DFT results

[DFT (PBEsol)] ZrTa₃Pt₂Ge₄ [Cm, #8], uniaxial strain ε = -1% along [001]: volume = 16.5 Å³ per atom
[DFT-LDA] B₂Al₃N₄P [I4̄m2, #119]: volume = 9.6 Å³ per atom
[SevenNet-0 (machine-learned potential)] VAg₅ [P2/m, #10]: volume = 17.4 Å³ per atom
[r2SCAN+D3(BJ)-ATM] C₄H₅N₃O₂ [P1, #1], under 4 GPa: volume = 8.0 Å³ per atom; vs experiment: C4H5N3O2 (P1) at ambient pressure: volume = 9.69 Å³/atom (105 K, diffraction)
[PET-OMAD-S (machine-learned potential)] Zn4SiGe3O12 [Cm], +2% biaxial strain in the (010) plane: volume = 13.6 Å³ per atom
[PET-MAD-S 1.6 (machine-learned potential)] SrZn₅Te₆ [C2/m, #12]: volume = 27.2 Å³ per atom
[r2SCAN meta-GGA] MgCdHg₂Se₄ [P3m1, #156]: volume = 28.6 Å³ per atom
[r2SCAN meta-GGA] WC-type ruthenium monoboride, uniaxial strain ε = -0.8% along [112̄0]: volume = 10.0 Å³ per atom
[DFT (PBEsol)] MoMn₂Al₅ [I4/mmm, #139], uniaxial strain ε = -3% along [100]: volume = 13.7 Å³ per atom
[DFT (PBEsol)] Na₃PuO₄ [Fmmm, #69], +3.6% (001) biaxial strain: volume = 13.7 Å³ per atom; vs experiment: unstrained Na3PuO4 (Fmmm): volume = 13.32 Å³/atom (298 K, diffraction)
[r2SCAN meta-GGA] B2 MnPd [Pm3̄m, #221], +2.4% (001) biaxial strain (remark: not the ground state): volume = 15.1 Å³ per atom; vs experiment: unstrained MnPd (Pm-3m): volume = 15.63 Å³/atom (diffraction)
[r2SCAN meta-GGA] NbMnAl [P63/mmc], no spin: volume = 14.5 Å³ per atom
[DFT (PBEsol)] In₄AlN₃As₂ [Cm, #8]: volume = 18.4 Å³ per atom
[rVV10] CH₆BF₄N₃ [R3m, #160], under 4 GPa: volume = 7.7 Å³ per atom; vs experiment: CH6BF4N3 (R3m) at ambient pressure: volume = 9.73 Å³/atom (diffraction)
[HSE06+D3(BJ)] C24H12B2N4S4 [P-1]: volume = 12.2 Å³ per atom; vs experiment: volume = 12.65 Å³/atom (173 K, diffraction)
[mBEEF] MnSe [P63/mmc], spins parallel (remark: doubtful: it relaxed to a cell whose proportions differ from the given one's by over 8%): volume = 20.7 Å³ per atom; vs experiment: MnSe (P63mc): volume = 24.70 Å³/atom (diffraction)